DFT results

According to DFT-PBEsol, Hf2ZrTiN4 [P2/m] (+1% biaxial strain in the (001) plane) has a unit-cell edge length a of 5.507 Å, a lattice constant b of 3.189 Å, a cell length c of 5.421 Å, a mass density of 10.24 g/cm3, an average nearest-neighbor distance of 2.228 Å and a distance from hafnium to the closest atom in its first coordination shell of 2.221 Å.

According to LDA+SOC, WNi [P4/mmm] (+1.6% (001) biaxial strain) has a mean density of states in a window of roughly ±0.2 eV centred on EF of 0.868 states/eV per atom and a mean carrier speed at the Fermi energy of 4.006 10⁵ m/s.

At the DFT-PBE level, InCrO3 [Pna21] (+1.6% biaxial strain in the (100) plane) shows a unit-cell edge length a of 5.349 Å, a lattice constant b of 5.372 Å, a cell length c of 7.741 Å, a mass density of 6.414 g/cm3, an average nearest-neighbor distance of 2.036 Å and a distance from indium to the closest atom in its first coordination shell of 2.160 Å.

In experiments on AuZn (Pm-3m) at ambient pressure, the volume is 15.48 Å³/atom (diffraction). According to DFT-r2SCAN, B2 AuZn [Pm-3m] (at 4 GPa) has an atomic volume of 15.3 Å³/atom.